First-principles data

We ran r2SCAN on the lanthanum copper tin sulfide LaCuSnS3 (#11) (biaxial ε∥ = -1%, (001) plane) (remark: doubtful: it relaxed to a cell whose proportions differ from the given one's by over 8%) and found that its mean atomic volume is 24.6 A^3/atom.

We ran r2SCAN on the titanium ruthenium silicide TiRuSi (#189) and found that its mean atomic volume is 14.2 A^3/atom. Measurements on TiRuSi (Ima2) find a volume of 14.16 Å³/atom (diffraction).

When the silver copper oxide AgCuO2 (#12) is calculated with PBEsol, the mean atomic volume is 11.9 A^3/atom. When AgCuO2 (R-3m) is measured, the volume is 12.39 Å³/atom (diffraction).

We ran PBEsol on the gallium aluminum antimonide GaAl2Sb3 (#156) (pressurized to 2 GPa) and found that its mean atomic volume is 28.1 A^3/atom.

We ran r2SCAN on MgSbS2Br (#12) and found that its mean atomic volume is 23.8 A^3/atom.

We ran r2SCAN on the Hf-W compound HfW (#227) and found that its mean atomic volume is 18.1 A^3/atom.

When K2InBiI5Br (#1) is calculated with PET-OMat-S (machine-learned potential), the mean atomic volume is 47.6 A^3/atom.

When PdAl2 (Fm-3m) (+2.4% biaxial strain in the (001) plane) is calculated with optPBE-vdW, the mean atomic volume is 18.0 A^3/atom.

When the strontium calcium iridium germanide SrCaIr4Ge4 (#65) (biaxial ε∥ = +1%, (001) plane) is calculated with BEEF-vdW, the mean atomic volume is 19.4 A^3/atom.

When the Ta-Mo-Ga compound Ta2MoGa (#123) is calculated with LDA, the mean atomic volume is 15.9 A^3/atom.

We ran PBEsol on PoAlGaS4 (I-4) and found that its mean atomic volume is 23.3 A^3/atom.

We ran MS1 on Sr2CaO2ClBr (#107) and found that its mean atomic volume is 21.9 A^3/atom.

We ran SevenNet-l3i5 (machine-learned potential) on the Nb-Rh-Co compound NbRhCo2 (#123) and found that its mean atomic volume is 13.2 A^3/atom.

When I4Br3F (#44) is calculated with r2SCAN+D3(BJ), the mean atomic volume is 35.8 A^3/atom.

When GeTaSi2C3Sn (#8) is calculated with HSE12s, the mean atomic volume is 15.1 A^3/atom.

We ran r2SCAN on Ag2CuSbS4 (#121) and found that its mean atomic volume is 22.4 A^3/atom.

When the Co-Cu-Ag compound CoCu2Ag2 (#156) (pressurized to 16 GPa) is calculated with PBEsol, the mean atomic volume is 13.3 A^3/atom.

When Mg2Be4SeS5 (#1) is calculated with optB86b-vdW, the mean atomic volume is 17.4 A^3/atom.

We ran optB88-vdW on MoTiSiGe3 (#5) (biaxial ε∥ = -0.75%, (010) plane) and found that its mean atomic volume is 15.7 A^3/atom.

We ran GFN1-xTB (tight binding) on Al4P2AsSb (#121) and found that its mean atomic volume is 22.2 A^3/atom.

We ran r2SCAN on the Mg-Y-Au compound MgYAu2 (#123) and found that its mean atomic volume is 20.4 A^3/atom.

When rubidium tellurite (#150) is calculated with optB86b-vdW, the mean atomic volume is 22.6 A^3/atom. Experimentally, Rb2TeO3 (C2/m) has a volume of 22.73 Å³/atom (diffraction).

When β-silicon nitride (biaxial ε∥ = +1%, (0001) plane) is calculated with r2SCAN+rVV10, the mean atomic volume is 10.5 A^3/atom. Experimentally, unstrained Si3N4 (P63/m) has a volume of 10.39 Å³/atom (200 K, diffraction).

When Hf3Ge3N8 (#166) (biaxial ε∥ = +3%, (11-20) plane) is calculated with SevenNet-0 (machine-learned potential), the mean atomic volume is 12.2 A^3/atom.

When the hafnium zirconium selenide Hf3ZrSe8 (#12) is calculated with PET-OMAD-S+D3(BJ) (machine-learned potential), the mean atomic volume is 23.3 A^3/atom.

We ran BEEF-vdW on magnesium silicon arsenide (#8) and found that its mean atomic volume is 24.4 A^3/atom.

We ran LDA on the Y-Au-Li compound Y4Au3Li (#123) and found that its mean atomic volume is 22.2 A^3/atom.

When Ga4Al3N5AsP (#8) is calculated with r2SCAN, the mean atomic volume is 13.4 A^3/atom.

When Sr3Lu2O5Te (P4/mmm) is calculated with r2SCAN, the mean atomic volume is 19.0 A^3/atom.

When Ga2TeSe (#187) (uniaxial strain ε = +2.4% along [11-20]) is calculated with vdW-DF2, the mean atomic volume is 31.8 A^3/atom.

We ran MS1 on Pt2Zn2Si (P-3m1) and found that its mean atomic volume is 15.4 A^3/atom.

We ran r2SCAN on Pt4Pd3Si (I4/mmm) and found that its mean atomic volume is 14.7 A^3/atom.